Computed values

We ran PBE+D3(BJ) on 4H-S$_2$Sn and found that its unit-cell parameter a is 3.663 Å, its lattice constant c is 11.61 Å, its ρ$_{calc}$ is 4.500 g/cc, its avg. NN distance r$_{NN}$ is 2.579 Å and its mean interlayer spacing ⟨d⟩ is 5.807 Å. When it is measured, a = 3.65, c = 11.8 Å (berndtite-4H). When S2Sn (α) is measured, the density is 4.5 g/cm³.

When the (11-20) face of ordered Cs0.5Na0.5Cl in R-3m (11.1 Å thick film) is calculated with GGA-PBE, the surface energy is 0.15 J/m^2.

We ran GGA-PBEsol on the (001) surface of LaTaO4 in C2/m (14.2 Å film) and found that its valence band maximum below the vacuum level is 6.18 eV.

When a sheet of GeBiSbTe4 in R3m (1 layer) is calculated with rVV10, the cleavage energy is 0.48 J/m^2.

We ran optB88-vdW on AsBi$_2$Ga$_2$In$_2$Sb in R3m, #160 (remark: doubtful: it includes the strain energy of another functional's geometry) and found that its E$_f$ is -0.01 eV atom⁻¹.

When a nanosheet of epsilon-GaSe (1 ML) is calculated with PBE0@PBE, the calculated minimum direct band gap is 3.651 eV. Experiment gives bulk GaSe (ε, P-6m2) a smallest direct gap of 2.03 eV (single crystal, 300 K, from excitonic lineshape fit to absorption edge, E perpendicular to c, optical absorption).

We ran GGA-PBE on the (010) facet of tantalum vanadium hydride TaVH in Cm, #8 (8.1 Å thick film) (remark: doubtful: it includes the strain energy of another functional's geometry) and found that its surface energy is 2.66 J/m^2.

We ran GGA-PBEsol on the Pd-Li-Bi compound Pd$_2$LiBi in P4/mmm, #123 and found that its density of electronic states g(E) within roughly 0.2 eV on either side of the Fermi level is 0.418 states/eV per atom, its Fermi-surface average of v$_F$ is 4.918 10⁵ m/s, its elastic stiffness coefficient c$_{11}$ is 88.31 GPa, its elastic stiffness coefficient c$_{12}$ is 98.20 GPa, its elastic stiffness coefficient c$_{13}$ is 95.83 GPa and its elastic stiffness coefficient c$_{33}$ is 125.2 GPa.

We ran GGA-PBEsol on the point defect $\mathrm{Si_{Al}}$ (site 3 of 7) in Ti-Ni-Al compound Ti$_4$NiAl$_{11}$ in P4mm, #99 (doped with 9.09% silicon) and found that its density of electronic states g(E) within roughly 0.4 eV on either side of the Fermi level is 0.490 states/eV per atom, its total spin magnetic moment of the cell is 0.003 μ_B and its largest single-site spin moment (m$_{max}$) is 0.001 μ_B.

We ran GGA-PBEsol on the Co-Ni-Cu compound CoNiCu$_2$ in Pmmm, #47 and found that its Poisson's ratio (Voigt–Reuss–Hill average) is 0.337, its speed of sound (longitudinal, polycrystalline) is 5.572 km s⁻¹, its transverse wave speed c$_T$ in a polycrystalline solid is 2.763 km s⁻¹ and its elastic Debye temperature θ$_D$ is 416.8 K.

We ran GGA-PBE on the titanium vanadium oxide TiVO$_4$ in Cmmm, #65 and found that its density of electronic states g(E) within roughly 0.2 eV on either side of the Fermi level is 0.465 states/eV per atom, its electron spin polarization in an energy window around E$_F$ is 99.71 % and its largest single-site spin moment (m$_{max}$) is 0.910 μ_B.

We ran GGA-PBEsol on the Ir-Co compound IrCo$_6$ in C2/m, #12 and found that its E$_f$ is 0.05 eV atom⁻¹.

When the point defect $\mathrm{Sb_{Si}}$ in yttrium ruthenium silicide YRu$_2$Si$_2$ in I4/mmm, #139 (1 out of 10) is calculated with rev-vdW-DF2 (remark: doubtful: it includes the strain energy of another functional's geometry), the substitution energy E$_{sub}$ is 1.69 eV.

When zircon-type AsO$_4$Sc in I4$_1$/amd, #141 is calculated with GGA-PBE, the cell volume per atom is 12.0 A^3/atom.

We ran WC on the lead tin selenide Pb$_6$SnSe$_7$ in I4/mmm, #139 and found that its calculated E$_{gap}$ (HOMO-LUMO) is 0.192 eV.

When CsRbH2 in R-3m is calculated with MACE-MPA-0 (machine-learned potential), the bulk modulus K is 15 GPa.

We ran MACE-MPA-0 (machine-learned potential) on MoN$_6$NbWZr$_3$ in Cm, #8 and found that its transverse wave speed c$_T$ in a polycrystalline solid is 3.469 km s⁻¹ and its elastic Debye temperature θ$_D$ is 512.2 K.

We ran PET-OMAD-S+D3(BJ) (machine-learned potential) on a nanosheet of BiSb$_2$ScTe$_6$ in Cm, #8 (2-layer-thick film) and found that its cleavage energy is 0.75 J/m^2.

We ran r²SCAN on the (100) facet of scandium aluminum nitride Sc$_5$AlN$_6$ in C2/m, #12 (13.2 Å thick film) and found that its electron affinity χ is 2.94 eV.

We ran r²SCAN on CaCd$_2$Mg$_2$O$_6$Zn in Cm, #8 (remark: doubtful) and found that its hole effective mass m$_h$* harmonically averaged over directions is 2.539 m0.

When Ge$_3$Se$_2$SnTe$_2$ in Pm, #6 is calculated with rVV10, the unit-cell parameter a is 4.578 Å, the b-axis lattice constant is 4.194 Å and the lattice constant c is 11.92 Å.

We ran PBEsol+D3(BJ) on the (101) facet of copper oxide CuO in P4$_2$/mmc, #131 (10.3 Å thick film) and found that its density of electronic states g(E) within roughly 0.2 eV on either side of the Fermi level is 0.611 states/eV per atom.

We ran GGA-PBEsol on the (100) facet of tantalum niobium oxide TaNbO$_5$ in Pmn2$_1$, #31 (5.8 Å thick film) and found that its electron affinity χ is 3.92 eV.

We ran GGA-PBEsol on GaB3Sb3P in R3m and found that its cell volume per atom is 18.4 A^3/atom.

When CdI2-type Te$_2$V is calculated with vdW-DF-C09, the density of electronic states g(E) within roughly 0.2 eV on either side of the Fermi level is 0.844 states/eV per atom, the Fermi-surface average of v$_F$ is 1.980 10⁵ m/s, the electron spin polarization in an energy window around E$_F$ is 66.47 % and the largest single-site spin moment (m$_{max}$) is 1.279 μ_B.

When Li in Im-3m is calculated with GGA-PBE, the density of electronic states g(E) within roughly 0.4 eV on either side of the Fermi level is 0.486 states/eV per atom, the intraband plasma frequency ω$_p$ (isotropic average) is 6.710 eV and the direction-averaged ρλ is 9.481 10⁻¹⁶ Ω m². Measurements on Li (Im-3m) find a plasma energy of 6.4 eV (Drude fit to optical data).

When the point defect $\mathrm{Ag_{Zn}}$ in zinc gallium aluminum oxide ZnGaAlO$_4$ in Imma, #74 (1 out of 4) is calculated with BLYP+D3(BJ) (remark: doubtful), the total spin magnetic moment of the cell is 0.000 μ_B and the largest single-site spin moment (m$_{max}$) is 0.000 μ_B.

When a sheet of BiSbSeTe2 in R3m (2 layers) is calculated with PBEsol+D3(BJ) (remark: doubtful), the electron affinity χ is 4.42 eV.

When the (100) surface of Pt2GeSi in Pmma (9.8 Å film) is calculated with GGA-PBEsol, the surface energy is 0.79 J/m^2.

We ran GGA-PBEsol on the (100) surface of TiNiGeV in Pmn21 (8.4 Å film) (remark: doubtful) and found that its workfunction is 4.53 eV.

We ran GGA-PBE on the (100) facet of indium gallium arsenide In$_3$Ga$_2$As$_5$ in I$\bar{4}$m2, #119 (6.4 Å thick film) and found that its calculated minimum direct band gap is 0.708 eV.

We ran GGA-PBEsol on the (100) ThCr2Si2-type Co$_2$ScSi$_2$ surface (3.7 Å thick film) and found that its avg. NN distance r$_{NN}$ is 2.293 Å, its film thickness (nucleus to nucleus) is 2.615 Å and its minimum atomic pair distance r$_{min}$ is 2.238 Å.